First-principles data

| crystal | space group | case | expt. | theory | remark | result |
|---|---|---|---|---|---|---|
| perovskite gadolinium scandate | - | - | volume 12.47 Å³/atom (diffraction) | rigid-ion Morse (force field) | - | V/N 13 Å3/atom |
| Sc4AlInN6 | Cmmm | (0 1 0) surface plane, d_slab = 6.7 Å | - | PET-MAD-S 1.6+D3(BJ) (machine-learned potential) | - | γ_surf 1.5 J/m2 |
| ScAlN2 | R3m | (11-20) surface plane, d_slab = 6.6 Å | - | HSE06 | - | ionization potential (IP) 4.9 eV |
| TaWSi4 | Cmmm | (010) surface, 8.0 Å film | - | r2SCAN | - | N(E) within ~0.2 eV of EF 0.329 states/eV per atom |
| Pt2GeSi | Pmma | - | - | PET-OMat-S (machine-learned potential) | - | incompressibility 156 GPa |
| SiGe3 | P-4m2 | - | - | PBE | - | incompressibility 67 GPa |
| Nb3N5 | Cmcm | (001) surface, 5.2 Å film | - | PBE | - | mean NN distance 1.931 Å; film thickness (nucleus to nucleus) 4.197 Å; shortest interatomic distance 1.869 Å |
| TaV3O8 | C2/m | - | - | PBE | doubtful | heat of formation -2.5 eV/atom |
| Sn2Ge3Se2TeS2 | Cm | - | - | SevenNet-l3i5 (machine-learned potential) | - | V/N 27 Å3/atom |
| In2Ga2TeSe3 | - | two-dimensional crystal | - | PBEsol | - | heat of formation -0.4 eV/atom |
| ZnSiN2 (zinc silicon nitride) | R3m | (11-20) surface plane, d_slab = 7.6 Å | - | PET-OMAD-S (machine-learned potential) | - | γ_surf 1.2 J/m2 |
| PdAuSn8 | C222 | - | - | PET-OMAD-S (machine-learned potential) | - | Hill shear modulus 11.61 GPa; E_VRH 32.76 GPa |